| crystal | space group | method | result | expt. |
|---|---|---|---|---|
| YCu4O8Cl | I4/mmm, tetragonal | r2SCAN | volumetric mass density 4.50 g/cm³; ΔE vs. competing phases 239 meV per atom; cohesive energy (E_coh) 4.11 eV per atom; density of states at the Fermi energy 0.21 per eV per atom | - |
| L21 Ni2CuSn | - | PBE | volume per atom 13.4 Å3/atom | volume 13.05 Å³/atom (diffraction) |
| Pa2OsAs | R-3m, rhombohedral | PBEsol, at 300 K with vibrations | atomic volume at 300 K with phonon contributions (PBEsol) 22.95 Å3/atom | - |
| SrMn5O6 | P31m, trigonal | PBE+U | magnetic moment 0.00 μB/atom | - |